PbSnAs2 [R3m]; DFT (r2SCAN) (remark: doubtful: it includes the strain energy of another functional's geometry); formation enthalpy -0.04 eV per atom
ZnGeN2 [P3m1]; DFT (PBEsol); C44 66.39 GPa; Hill-averaged Poisson ratio 0.287; polycrystalline P-wave velocity 6.691 km/s; polycrystalline transverse sound velocity 3.660 km/s; elastic Debye temperature θD 538.0 K
BiSb3Se2Te4, sheet, +0.8% uniaxial strain in its plane, at right angles to a shortest lattice vector; PET-OMAD-S (machine-learned potential); elastic strain energy 0.278 meV atom⁻¹; 2D uniaxial stress σ (positive in tension) 0.365 N/m
Rb2LiVS4 [Fddd]; DFT (r2SCAN); hole effective mass mh* harmonically averaged over directions 1.999 m_0
Zn2SnSiO6 [R3]; DFT (PBE) (remark: without LO-TO splitting); top zone-centre optical mode 664 cm⁻¹
MgSnO3 [R32]; MACE-MPA-0+D3(BJ) (machine-learned potential); formation enthalpy -2.34 eV per atom
Mg2ZnO3 [P-6m2], +1% biaxial (0001) strain at constant perpendicular cell length; DFT (r2SCAN); conduction-band effective mass 0.32 m_0
MoSSe [P-6m2], -1% biaxial strain in the (0001) plane; GFN1-xTB (tight binding) (remark: doubtful: it relaxed to a cell whose proportions differ from the given one's by over 8%); elastic strain energy 2.035 meV atom⁻¹; direction-averaged in-plane stress σip (positive for tension) -1.744 GPa
cubic SrTiO3, (001) biaxial strain, ε = +3%; DFT (PBEsol); atomic volume 12.3 Å³ per atom [observed: unstrained SrTiO3 (Pm-3m): volume = 11.85 Å³/atom (diffraction)]
CuAsTe2 [R-3m]; hybrid DFT (HSE06); calculated electronic band gap 0.00 eV
Pb2Cd3ZnSe6 [P4/mmm], under 1.5 GPa; DFT (r2SCAN); calculated electronic band gap 0.00 eV
Rb6ClBr5 [C2/m], (100) biaxial strain, ε = -1%; DFT (PBEsol); atomic volume 32.7 Å³ per atom
CaFCl [P63/mmc], +2% biaxial strain in the (11-20) plane; DFT (PBE); calculated Eg (direct) 5.516 eV
AgCu3In2 [Amm2]; DFT (PBEsol); near-Fermi-level density of states (DOS, window half-width ≈ 0.2 eV) 0.249 states/eV per atom
Ru2FeBi [Fm-3m]; DFT (PBE) (remark: doubtful); total magnetic moment per atom 1.11 μB per atom
LiSrAlF6 [P312]; DFT (PBE); calculated Eg (direct) 7.337 eV [observed: LiSrAlF6 (P-31c): optical gap = 10.4 eV (optical absorption edge)]
TaSiCSn [Pmm2]; DFT (PBE) (remark: without LO-TO splitting); top zone-centre optical mode 806 cm⁻¹
Li3VS4 [P-43m]; DFT (r2SCAN); Hill-averaged Poisson ratio 0.276; polycrystalline P-wave velocity 3.687 km/s; polycrystalline transverse sound velocity 2.051 km/s; elastic Debye temperature θD 229.2 K
SrCaRu2O6 [I-42m], under uniaxial strain of +1% in the [100] direction; DFT (PBEsol); near-Fermi-level density of states (DOS, window half-width ≈ 0.2 eV) 0.828 states/eV per atom
Na2SiO3 [Cmc21]; PBEsol+D3; calculated Eg (direct) 4.354 eV
Ge4SSe3 [Pm]; vdW-DF2; conduction-band effective mass 0.28 m_0
Y2CrCoO6 [P-6m2]; MACE-MPA-0 (machine-learned potential) (remark: without LO-TO splitting); top zone-centre optical mode 720 cm⁻¹
NaSr2SiI [P4mm]; vdW-DF-C09 (remark: without LO-TO splitting); top zone-centre optical mode 326 cm⁻¹
wurtzite CdTe [P63mc]; Stillinger-Weber (force field) (remark: without LO-TO splitting); top zone-centre optical mode 204 cm⁻¹ [observed: CdTe (F-43m): highest zone-centre phonon = 141 cm⁻¹ (Raman scattering)]
GeSi2 [C2/m], -4.5% biaxial (001) strain at constant perpendicular cell length; SevenNet-0 (machine-learned potential); elastic strain energy 55.03 meV atom⁻¹; direction-averaged in-plane stress σip (positive for tension) -10.09 GPa
Mg3ZnSi2O8 [Pmc21]; DFT (PBEsol); crystal density 3.674 g/cc; mean nearest-neighbor separation 1.763 Å; a-axis length 5.998 Å; b 4.772 Å; c-axis lattice parameter 10.19 Å; mean distance between the zinc site and the 6 closest atoms 2.150 Å
YSc2In2N5 [Imm2], +1% uniaxial strain along [100]; DFT (PBE); conduction-band effective mass 0.29 m_0
MoReS4, sheet; DFT (PBE); a-axis length 3.144 Å; b 5.564 Å; mean nearest-neighbor separation 2.397 Å; distance between the outermost atomic planes 3.266 Å; minimum distance from Mo to its nearest neighbors 2.407 Å; longest center-to-vertex distance in the Mo coordination polyhedron 2.465 Å
TlVCGe [R3m]; PET-OMat-S (machine-learned potential); softest optical mode frequency at q = 0 (negative if unstable) 48.22 cm⁻¹
Ru3Co2Ni [P-3m1]; revPBE; near-Fermi-level density of states (DOS, window half-width ≈ 0.2 eV) 1.288 states/eV per atom; DOS spin polarization near EF -5.69 %; largest local magnetic moment (spin contribution) 1.035 Bohr magnetons
Ag2PbSnSe4 [I-4]; PBE+D3(BJ); atomic volume 30.6 Å³ per atom
Ge3Si [P-4m2], -3% biaxial strain in the (100) plane; Tersoff (force field); softest optical mode frequency at q = 0 (negative if unstable) 164.2 cm⁻¹